First-principles data

Q: What does GGA-PBE give for a (110) thin film of iron(III) antimonate (FeSbO4) (approximately 7 Å thick, indexed in the unit cell of the ordered structure) (remark: doubtful)?
A: The net moment is 0.4 μB/atom.

Q: What does GGA-PBEsol give for the (110) surface of CoNi (space group P4/mmm) (6.9 Å film)?
A: The net moment is 1.2 μB/atom.

Q: What does r²SCAN+rVV10 give for a (110) slab of CsCl-type VFe (film thickness 16.1 Å) (remark: doubtful)?
A: The net moment is 0.3 μB/atom.

Q: What does GGA-PBE give for CoFe (space group Cmmm, No. 65)?
A: The net moment is 2.1 μB/atom.
As measured, CoFe (Pm-3m) has a saturation moment per atom of 2.5 μB (0 K).

Task: estimate the r²SCAN result for a (11-20) slab of CoPtCu (space group P3m1, No. 156) (film thickness 4.0 Å).
Answer: net moment 0.8 μB/atom

Task: estimate the GGA-PBEsol result for KMnFeAs2 (space group Cmme, No. 67).
Answer: net moment 0.5 μB/atom

Q: What does GGA-PBEsol give for a (110) slab of MnZn (space group Pm-3m, No. 221) (film thickness 10.4 Å)?
A: The net moment is 1.6 μB/atom.

Task: estimate the HSE03 result for chromium trichloride (CrCl3) (space group C2/m, No. 12).
Answer: net moment 0.8 μB/atom
As measured, CrCl3 (rhombohedral low-temperature phase, R-3) has a saturation moment per atom of 0.75 μB (in a saturating field, 2 K, magnetization).